First-principles data

Within GGA-PBEsol, rock-salt InAs is found to have a bulk modulus of 72 GPa. Experimentally, it has a bulk modulus of 40.6 GPa (rock-salt, high-pressure phase, extrapolated to zero pressure, EDXD).
Within PET-OMat-S (machine-learned potential), Co2MnTi (Fm-3m, cubic) is found to have a volume of 12.5 Å³/atom.
Within GGA-PBE, ordered Sc0.5Al0.5N (P3m1, trigonal) is found to have a lowest optical phonon at the zone centre (negative if imaginary) of 202.9 cm⁻¹ and a mean electronic relative permittivity of 5.858.
Within r²SCAN, delta-TiN (+3% biaxial strain in the (001) plane) is found to have a density of states within about 0.2 eV of the Fermi level of 0.441 states/eV per atom, a mean Fermi velocity of 6.866 10⁵ m/s, an energy relative to the unstrained cell of 32.82 meV/atom and a mean in-plane stress, positive in tension of 17.11 GPa.
Within LAK, VN (P6_3/mmc, hexagonal) is found to have a density of states within about 0.2 eV of the Fermi level of 0.301 states/eV per atom, a mean Fermi velocity of 2.680 10⁵ m/s and an energy relative to the rocksalt structure of -100.8 meV/atom.
TiPtSi2 (Pmmm, orthorhombic) (-3.6% uniaxial strain along [010], other dimensions held) was studied in GGA-PBEsol, where its mean distance to the nearest neighbour equals 2.543 Å, its shortest distance from Si to its first shell of neighbours equals 2.543 Å and its longest distance from Si to its first shell of neighbours equals 2.785 Å.
ScGe2SbS5 (P3m1) was studied in DFT-LDA, where its formation energy equals -0.81 eV/atom.
B1 NaCl (on the lattice of AgCl) was studied in PET-OMAD-S (machine-learned potential) (remark: without LO-TO splitting), where its highest zone-center phonon equals 204 cm-1. As measured, NaCl (Fm-3m) has a highest zone-centre phonon of 164 cm⁻¹ (film, far-infrared transmission).
Within optB88-vdW, Ti3Co3Ge2Si (P-6, hexagonal) (at 12 GPa) is found to have a computed band gap of 0.00 eV.
Within HSE06@PBE, monoclinic HfO2 (+1.5% biaxial strain in the (001) plane) is found to have a computed band gap of 5.83 eV. In the lab, unstrained HfO2 (monoclinic, P21/c) shows a band gap of 5.7 eV.
Within rev-vdW-DF2, AlBNSb (P3m1, trigonal) is found to have a formation energy of 0.05 eV/atom.
Within MACE-MPA-0 (machine-learned potential), ordered Sc0.8In0.2N (R-3m, rhombohedral) (-3% biaxial strain in the (0001) plane, other dimensions held) is found to have an energy relative to the unstrained cell of 35.79 meV/atom and a mean in-plane stress, positive in tension of -17.47 GPa.
CsInOS (Pmm2, orthorhombic) was studied in HSE06@PBE, where its computed smallest direct gap equals 1.423 eV.
monoclinic In2Ge2O7 was studied in PBE+D3, where its electron effective mass equals 0.22 m_e.
Within GGA-PBE, A-type Y2O3 (P-3m1, trigonal) is found to have a density of 5.449 g/cm³, a mean distance to the nearest neighbour of 2.280 Å, a lattice constant a of 3.670 Å, a lattice constant c of 5.901 Å and a shortest distance from Y to another atom of 2.205 Å. In experiments on Y2O3 (cubic, Ia-3), the density is 5.03 g/cm³ (theoretical density).
CoNiF4 (P2_1/c, monoclinic) (-0.75% uniaxial strain along [010]) was studied in GGA-PBEsol, where its lattice constant a equals 5.589 Å, its lattice constant b equals 4.607 Å, its lattice constant c equals 5.597 Å, its density equals 4.842 g/cm³, its mean distance to the nearest neighbour equals 1.984 Å and its shortest distance from Ni to its first shell of neighbours equals 1.990 Å.
KCu2BN2 (I4/mmm, tetragonal) was studied in r²SCAN, where its density equals 4.719 g/cm³, its mean distance to the nearest neighbour equals 1.867 Å, its lattice constant a equals 3.907 Å, its lattice constant c equals 9.454 Å and its mean distance from the Cu site to its 4 nearest neighbours equals 2.203 Å.
Within GLLB-SC, a 2D sheet of ordered Sn0.5Ge0.5Se (+1.2% biaxial strain in its plane) is found to have an electron effective mass of 0.24 m_e.
ordered Hf0.5Zr0.5O2 (Pmmn, orthorhombic) (+1% uniaxial strain along [100]) was studied in DFT-LDA (remark: doubtful), where its hole mass (harmonic mean over directions) equals 1.661 m_e.
Within DFT-LDA, In2Al2NAs3 (R3m, rhombohedral) is found to have a formation energy of -0.20 eV/atom.
Within GGA-PBEsol, Ca2ZnO3 (Immm, orthorhombic) is found to have a computed smallest direct gap of 2.945 eV.
A sheet of CrBi2S2Te2 was studied in GGA-PBEsol (remark: doubtful), where its work function equals 4.07 eV.
Within r²SCAN, PTaF8 (Cmmm) (on the lattice of AsTaF8) is found to have a computed smallest direct gap of 2.793 eV.
Ag4In (P-6m2, hexagonal) was studied in PBE+D3(BJ), where its computed band gap equals 0.00 eV.